Q: What does r²SCAN+rVV10 give for WMo2Te6 in P-6m2?
A: The computed maximum bandgap in the neighbourhood of the Fermi energy is 0.954 eV and the computed E$_{LUMO}$ − E$_{HOMO}$ is 0.954 eV.

Q: What does B1WC give for BiLi$_{2}$NaBr$_{6}$ in R3?
A: The computed maximum bandgap in the neighbourhood of the Fermi energy is 4.336 eV and the computed E$_{LUMO}$ − E$_{HOMO}$ is 4.336 eV.

Q: What does r²SCAN+D4 give for a selenium-for-phosphorus substitution in K$_{3}$BP$_{2}$ in C2/c (substitution level 1/8)?
A: The computed maximum bandgap in the neighbourhood of the Fermi energy is 1.107 eV and the computed E$_{LUMO}$ − E$_{HOMO}$ is 0.646 eV.

Q: What does TM give for P substituting for O (site 1 of 2) in MoO2 in R3m (1 in 24)?
A: The computed maximum bandgap in the neighbourhood of the Fermi energy is 0.409 eV and the computed E$_{LUMO}$ − E$_{HOMO}$ is 0.000 eV.

Q: What does LDA give for a neutral S vacancy defect (site 2 of 6) in NaP2S6Y in P-1 (40-atom cell)?
A: The computed maximum bandgap in the neighbourhood of the Fermi energy is 2.300 eV and the computed E$_{LUMO}$ − E$_{HOMO}$ is 2.300 eV.

Q: What does HSE06 give for a chromium-for-niobium substitution in tetragonal perovskite NbKO$_{3}$ (Cr doping level: 16.7%)?
A: The computed maximum bandgap in the neighbourhood of the Fermi energy is 2.126 eV, the computed E$_{LUMO}$ − E$_{HOMO}$ is 2.126 eV, the net μ$_{spin}$ per cell is 1 Bohr magnetons and the maximum site-projected spin moment is 1.073 Bohr magnetons.

Q: What does EV93 give for a zinc-for-copper substitution in CuYSrSe$_{3}$ in Cmcm (substitution level 1/6)?
A: The computed maximum bandgap in the neighbourhood of the Fermi energy is 1.333 eV and the computed E$_{LUMO}$ − E$_{HOMO}$ is 0.000 eV.

Task: estimate the r²SCAN+D4 result for a neutral missing oxygen atom in MgK$_{2}$C$_{2}$O$_{6}$ in R$\bar{3}$m (44-atom supercell).
Answer: computed maximum bandgap in the neighbourhood of the Fermi energy 3.530 eV and computed E$_{LUMO}$ − E$_{HOMO}$ 3.530 eV

Task: estimate the HSE06 result for a phosphorus-for-oxygen substitution (4-fold site) in MoBa$_{3}$O$_{6}$ in C2/m (substitution level 1/18).
Answer: computed maximum bandgap in the neighbourhood of the Fermi energy 1.721 eV, computed E$_{LUMO}$ − E$_{HOMO}$ 1.721 eV, net μ$_{spin}$ per cell 1 Bohr magnetons and maximum site-projected spin moment 0.322 Bohr magnetons

Q: What does PBEsol give for a zinc-for-gallium substitution in BiGaPt$_{2}$Zr$_{2}$ in I$\bar{4}$2d (substitution level 1/4)?
A: The computed maximum bandgap in the neighbourhood of the Fermi energy is 0.900 eV and the computed E$_{LUMO}$ − E$_{HOMO}$ is 0.000 eV.

Q: What does HSE12 give for AgCr$_{3}$O$_{8}$ in P$\bar{1}$?
A: The computed maximum bandgap in the neighbourhood of the Fermi energy is 2.533 eV, the computed E$_{LUMO}$ − E$_{HOMO}$ is 2.533 eV and the maximum site-projected spin moment is 2.538 Bohr magnetons.

When undoped MgO (rock salt, Fm-3m) is measured, the band gap is 7.7 eV.
Q: What does HSE06 give for an yttrium-for-magnesium substitution in MgO in Fm$\bar{3}$m (substitution level 1/27)?
A: The computed maximum bandgap in the neighbourhood of the Fermi energy is 6.050 eV and the computed E$_{LUMO}$ − E$_{HOMO}$ is 0.000 eV.

Task: estimate the DD-r²SCANH result for Ta$_{2}$NaKO$_{6}$ in Amm2.
Answer: computed maximum bandgap in the neighbourhood of the Fermi energy 4.403 eV and computed E$_{LUMO}$ − E$_{HOMO}$ 4.403 eV

Task: estimate the HSE12s result for a neutral gallium antisite on the arsenic site in GaIn$_{3}$P$_{3}$As in Amm2 (32-atom supercell) (remark: doubtful: the moment doesn't fit the electron count, so bands are partly filled on this k-mesh).
Answer: computed maximum bandgap in the neighbourhood of the Fermi energy 0.452 eV, computed E$_{LUMO}$ − E$_{HOMO}$ 0.000 eV, net μ$_{spin}$ per cell 1 Bohr magnetons and maximum site-projected spin moment 0.145 Bohr magnetons

When undoped CaSnO3 (R-3) is measured, the band gap is 4.4 eV (powder, optical absorption).
Task: estimate the r²SCAN+rVV10 result for Si substituting for Sn in CaSnO3 in R-3 (1 in 8).
Answer: computed maximum bandgap in the neighbourhood of the Fermi energy 3.690 eV and computed E$_{LUMO}$ − E$_{HOMO}$ 3.690 eV

Q: What does HSE06 give for a mercury-for-gallium substitution in Ga$_{2}$Se$_{2}$Te in I4$_{1}$md (substitution level 1/16)?
A: The computed maximum bandgap in the neighbourhood of the Fermi energy is 2.097 eV, the net μ$_{spin}$ per cell is 1 Bohr magnetons and the maximum site-projected spin moment is 0.293 Bohr magnetons.

Task: estimate the HSE06 result for an aluminum-for-lead substitution (site 3 of 3) in xilingolite (Bi$_{2}$Pb$_{3}$S$_{6}$) (Al doping level: 8.33%).
Answer: computed maximum bandgap in the neighbourhood of the Fermi energy 1.112 eV and computed E$_{LUMO}$ − E$_{HOMO}$ 0.000 eV

Q: What does mBEEF give for a tellurium-for-sulfur substitution (next to 4 Ag and 2 Y) in AgYCaS$_{3}$ in C2/m (substitution level 1/18)?
A: The computed maximum bandgap in the neighbourhood of the Fermi energy is 0.930 eV and the computed E$_{LUMO}$ − E$_{HOMO}$ is 0.930 eV.

Q: What does DD-r²SCANH give for a neutral O vacancy in Fr2MoOCl5 in I4mm (36-atom cell)?
A: The computed maximum bandgap in the neighbourhood of the Fermi energy is 4.028 eV, the computed E$_{LUMO}$ − E$_{HOMO}$ is 4.028 eV, the net μ$_{spin}$ per cell is 6 Bohr magnetons and the maximum site-projected spin moment is 2.231 Bohr magnetons.

Experiment gives undoped TeO2 (P41212) an optical gap of 3.5 eV.
Q: What does HSE06 give for a scandium-for-tellurium substitution in α-TeO$_{2}$ (substitution level 1/16)?
A: The computed maximum bandgap in the neighbourhood of the Fermi energy is 3.613 eV, the computed E$_{LUMO}$ − E$_{HOMO}$ is 0.000 eV, the net μ$_{spin}$ per cell is 1 Bohr magnetons and the maximum site-projected spin moment is 0.101 Bohr magnetons.

Measurements on undoped HfSrO3 (cubic perovskite, Pm-3m) find a band gap of 6.1 eV.
Q: What does MS-PBEl give for an antimony-for-hafnium substitution in HfSrO$_{3}$ in R$\bar{3}$c (substitution level 1/6)?
A: The computed maximum bandgap in the neighbourhood of the Fermi energy is 2.985 eV and the computed E$_{LUMO}$ − E$_{HOMO}$ is 0.387 eV.

Task: estimate the r²SCAN+D3(BJ) result for a neutral missing In atom (VIn) (site 2 of 3) in AlGaIn3Sb5 in Imm2 (30-atom cell).
Answer: computed maximum bandgap in the neighbourhood of the Fermi energy 0.368 eV and computed E$_{LUMO}$ − E$_{HOMO}$ 0.000 eV

Q: What does HISS+SOC give for TiHfGe$_{2}$O$_{8}$ in Pm?
A: The computed maximum bandgap in the neighbourhood of the Fermi energy is 4.553 eV and the computed E$_{LUMO}$ − E$_{HOMO}$ is 4.553 eV.

Q: What does HSE06 give for a bromine-for-selenium substitution (site 1 of 4) in KSb$_{2}$Se$_{4}$ in P$\bar{1}$ (substitution level 1/16)?
A: The computed maximum bandgap in the neighbourhood of the Fermi energy is 0.730 eV and the computed E$_{LUMO}$ − E$_{HOMO}$ is 0.000 eV.